Experimentally, In0.5Ga0.5P (alloy, F-43m) has a highest zone-centre phonon of 372 cm⁻¹ (infrared transmission). When CuAu-type In0.5Ga0.5P is calculated with GGA-PBEsol (remark: without LO-TO splitting), the highest phonon wavenumber at q = 0 (without LO–TO splitting) is 337 cm⁻¹. We ran PET-OMat-S (machine-learned potential) on Ge4Ni3Pt [Pm, monoclinic] (remark: without LO-TO splitting) and found that its highest phonon wavenumber at q = 0 (without LO–TO splitting) is 266 cm⁻¹. When Si0.5Ge0.5 (diamond-type random alloy, Fd-3m) is measured, the highest zone-centre phonon is 490 cm⁻¹ (film, 300 K, Raman scattering). When ordered Si0.5Ge0.5 [P6_3/mmc, hexagonal] is calculated with Tersoff (force field) (remark: without LO-TO splitting), the highest phonon wavenumber at q = 0 (without LO–TO splitting) is 502 cm⁻¹. When AlN3ScY [P3m1, trigonal] is calculated with PET-OMAD-S (machine-learned potential) (remark: without LO-TO splitting), the highest phonon wavenumber at q = 0 (without LO–TO splitting) is 675 cm⁻¹. We ran PET-OMat-S+D3(BJ) (machine-learned potential) on ordered AlSe0.625S0.375 [Cm, monoclinic] (remark: without LO-TO splitting) and found that its highest phonon wavenumber at q = 0 (without LO–TO splitting) is 471 cm⁻¹. We ran GGA-PBE on GeO4Ti [Cmmm, orthorhombic] (remark: without LO-TO splitting) and found that its highest phonon wavenumber at q = 0 (without LO–TO splitting) is 772 cm⁻¹. When CdHgSe2 [Pmn21] is calculated with GGA-PBE (remark: without LO-TO splitting), the highest phonon wavenumber at q = 0 (without LO–TO splitting) is 172 cm⁻¹. Experiment gives unstrained ZnO (P63mc) a highest zone-centre phonon of 551.7 cm⁻¹ (single crystal, 10 K, inelastic neutron scattering). When zincite (zinc monoxide) (+1% uniaxial deformation along [11-20]) is calculated with Tersoff (force field) (remark: without LO-TO splitting), the highest phonon wavenumber at q = 0 (without LO–TO splitting) is 678 cm⁻¹. We ran GGA-PBE on K2O6TaV [P4/mmm, tetragonal] (cell parameters taken from K2TaNbO6) (remark: without LO-TO splitting) and found that its highest phonon wavenumber at q = 0 (without LO–TO splitting) is 629 cm⁻¹. We ran GGA-PBEsol on a 2D sheet of Hf3S5Se (remark: without LO-TO splitting) and found that its highest phonon wavenumber at q = 0 (without LO–TO splitting) is 319 cm⁻¹. When BaPtCd [P-6m2] is calculated with MACE-MPA-0 (machine-learned potential) (remark: without LO-TO splitting), the highest phonon wavenumber at q = 0 (without LO–TO splitting) is 134 cm⁻¹. We ran GGA-PBEsol on ordered Hf0.5Zr0.5O2 [P-4m2, tetragonal] ((110) plane strained biaxially by +1.6%, remaining dimensions unchanged) (remark: without LO-TO splitting) and found that its highest phonon wavenumber at q = 0 (without LO–TO splitting) is 638 cm⁻¹.